Calculated properties

When BaSe2Te in Cc is calculated with PBEsol (remark: without LO-TO splitting), the highest zone-center phonon frequency is 202 cm-1.
We ran PBEsol on SrLiSb in P6_3/mmc and found that its transverse speed of sound in a polycrystal is 2.581 km/s and its elastic Debye temperature is 281.5 K.
We ran PET-MAD-S 1.6 (machine-learned potential) on AgLiP2 in C2/m and found that its formation energy is -0.26 eV/atom.
We ran optB86b-vdW on ordered Hf0.2Ti0.8S2 in C2/m (remark: doubtful: the gap is so narrow that the bands may be crossed or inverted) and found that its computed band gap is 0.07 eV.
We ran PBEsol on AgBaO4 in P-1 (remark: doubtful: it relaxed to a cell whose proportions differ from the given one's by over 8%) and found that its mean electron effective mass is 1.57 m_e.
We ran vdW-DF-cx on MoV2N3 in R32 and found that its density of states within about 0.4 eV of the Fermi level is 0.407 states/eV per atom.
We ran r2SCAN+rVV10 on ScFeF6 in R-3 and found that its net magnetic moment is 0.62 μB/atom.
When PtCo4Ti in F-43m is calculated with r²SCAN (remark: doubtful), the lattice constant a is 6.665 Å, the density is 10.74 g/cm³ and the mean distance to the nearest neighbour is 2.487 Å.
We ran AFQMC on LiNaSO4 in I-4 and found that its cohesive energy is 4.393 eV/atom.
We ran SevenNet-0 (machine-learned potential) on CdAuSn in F-43m (remark: without LO-TO splitting) and found that its highest zone-center phonon frequency is 92 cm-1.
We ran MACE-MPA-0 (machine-learned potential) on TcLiRb2O4 in I-4 and found that its lowest optical phonon at the zone centre (negative if imaginary) is 73.45 cm⁻¹.
When V3P in Pm-3n is calculated with optB88-vdW, the formation energy is -0.61 eV/atom.
When Lu3MgC in Pm-3m is calculated with PET-OMAD-S (machine-learned potential), the longitudinal speed of sound in a polycrystal is 4.157 km/s, the transverse speed of sound in a polycrystal is 2.471 km/s and the elastic Debye temperature is 292.6 K.
We ran OFR2 on CuSr2 in I4/mcm and found that its computed band gap is 0.00 eV.
When chalcopyrite BeGeN2 (+2.4% (001) biaxial strain, out-of-plane dimension fixed) is calculated with PBEsol, the computed band gap is 3.05 eV. Experiment gives unstrained BeGeN2 (Pmc21) a band gap of 4.9 eV (powder, diffuse reflectance).
We ran PBEsol on ordered PtGe0.5Si0.5 in Cm and found that its longitudinal speed of sound in a polycrystal is 3.987 km/s, its transverse speed of sound in a polycrystal is 1.362 km/s and its elastic Debye temperature is 180.6 K.